Simulation summary

Crystal	Space group	System	Method	Remark	Result	experiment
CdZn₂Se₃	#186	-	HSE06@PBE	-	computed smallest direct gap 1.784 eV	-
MnCu₅	#10	(001) surface, 6.3 Å thin film	DFT-PBEsol	-	work function 4.74 eV	-
MgGeO3	C2/m	(001) surface, 11.9 Å film	DFT-PBE	-	mean distance to the nearest neighbour 1.875 Å; distance between the film's outermost nuclei 10.33 Å; shortest distance between two atoms 1.810 Å	-
rutile TiO₂	-	F_O center, 1 in every 16 substituted	r2SCAN+D3(BJ)-ATM	doubtful	net spin moment of the cell 0.299 μB; largest spin moment on one atom 0.040 μB	-
Sb₄Se₃Te₃	#2	Se_Te (q = 0) center (6-fold site), 30-atom supercell	DFT (LDA)	-	computed widest gap near the Fermi level 0.409 eV; computed gap between filled and empty levels 0.409 eV	undoped Sb2Se1.5Te1.5 (alloy): optical gap = 0.09 eV (optical properties)
Pb₅S₄Se	#139	(110) surface, 8.8 Å thin film	PET-MAD-S 1.6 (machine-learned potential)	-	surface energy 0.32 J/m²	-
IrCo₂Ni	#156	-	revPBE	-	density of states within about 0.4 eV of the Fermi level 1.189 states/eV per atom; spin polarisation near the Fermi level -28.36 %; largest spin moment on one atom 1.799 μB	-
Mo₂GaC MAX phase	-	V_Mo (q = 0) center, 32-atom host supercell, chemical potentials taken from the elemental phases	DFT-PBE	doubtful: it includes the strain energy of another functional's geometry	formation energy 0.95 eV	-
TaB	-	film with its surfaces parallel to the (110) planes, thickness t ≈ 11 Å	DFT (LDA)	-	work function 4.57 eV	-
CrF3	R-3c	-	PET-OMat-S (machine-learned potential)	-	volume 12.8 Å³ per atom	-
TiSSe	#164	V_Ti (q = 0) center (next to 6 S), 24-atom supercell	PBE+D3(BJ)	-	density of states within about 0.4 eV of the Fermi level 0.461 states/eV per atom	-
Ag₂ClBr	#166	V_Cl (q = 0) center, biaxially strained by -1.5% in the (0001) plane ({111} in cubic notation), cell of 28 atoms, elemental reference states	DFT-PBE	-	formation energy 2.68 eV	-
Cs₃RbAs₄O₈	#6	-	DFT-PBEsol	doubtful	hole mass (harmonic mean over directions) 4.835 m_e	-
BiSbTa2Se8	-	sheet	WC	-	work function 5.53 eV	-
2H delafossite CuAlO₂	-	-	DFT-PBEsol	-	lattice constant a 2.850 Å; lattice constant c 11.29 Å; density 5.128 g/cm³; mean distance to the nearest neighbour 1.868 Å; shortest distance between two atoms 1.855 Å	a = 2.863, c = 11.314 Å (delafossite, 2H); CuAlO2 (rhombohedral, R-3m): density = 5.104 g/cm³ (X-ray)
TaC	-	film with its surfaces parallel to the (001) planes, thickness t ≈ 11 Å	BLYP	-	work function 3.34 eV	-
LiAlO₂	#156	Pb_Al center, 1 in every 9 substituted	DFT-PBEsol	-	computed widest gap near the Fermi level 3.308 eV; computed gap between filled and empty levels 0.000 eV	-
NbRu₂Ti	#225	-	DFT-PBEsol	doubtful	density of states within about 0.2 eV of the Fermi level 0.838 states/eV per atom	-
B₂NP	#160	(112̄0) surface, 7.2 Å thin film	DFT-r2SCAN	doubtful: it includes the strain energy of another functional's geometry	surface energy 0.55 J/m²	-
gamma-Si3N4	Fd-3m	-	PBE+D2	doubtful: it includes the strain energy of another functional's geometry	formation energy -1.10 eV per atom	formation enthalpy = -776 kJ/mol (powder, oxide melt drop solution calorimetry)
Sn6C5Ge	P3m1	-	vdW-DF-cx	-	density of states within about 0.4 eV of the Fermi level 0.188 states/eV per atom	-
2H-ZnSe	-	(101̄0) surface, 6.9 Å thin film	WC	doubtful: it includes the strain energy of another functional's geometry	surface energy 0.43 J/m²	ZnSe (F-43m): surface energy = 0.6 J/m² ((110) face, fracture energy, fracture experiments)
Al₂O₃	#60	(100) surface, 14.2 Å thin film	DFT (LDA)	-	electron affinity 2.36 eV	Al2O3 (phase not stated): electron affinity = 1 eV
SnSi₃	#160	(112̄0) surface, slab thickness 8.1 Å, H-passivated	DFT-PBEsol	-	electron affinity 3.58 eV	-
Ge2CO2	I-4m2	-	r2SCAN+D3(BJ)	-	lattice constant a 3.119 Å; lattice constant c 12.03 Å; density 5.370 g/cm³; mean distance to the nearest neighbour 1.830 Å; mean spacing of the layers 6.015 Å	-
fluorite-type SrCl₂	-	Se_Cl center, dopant: Se, 12.5%	DFT-PBE	-	net spin moment of the cell 1 μB; largest spin moment on one atom 0.456 μB	-
InAl₄P₅	#160	-	PET-OMat-S (machine-learned potential)	-	formation energy -0.53 eV per atom	-
Mg₄SnGeSi₂N₈	#1	V_Si (q = 0) center (site 1 of 2), 32-atom supercell	r2SCAN+rVV10	doubtful	computed widest gap near the Fermi level 1.325 eV; computed gap between filled and empty levels 1.041 eV	-
NaCrN2	I-42d	neutral Na-on-Cr antisite, 32-atom cell, from the pure elements	PET-OMat-S (machine-learned potential)	-	formation energy 2.14 eV	-
TaNbN	#156	Se_N center, 1 in every 9 substituted	SCAN	doubtful: it includes the strain energy of another functional's geometry	substitution energy 4.71 eV	-
Nb2Mn	P-3m1	(0001) surface, 14.2 Å film	DFT (LDA)	doubtful: it includes the strain energy of another functional's geometry	surface energy 2.66 J/m²	-
InS	#58	(010) surface, 21.4 Å thin film	DFT-PBE	-	computed band gap 0.00 eV	bulk InS (orthorhombic, Pnnm): band gap = 1.9 eV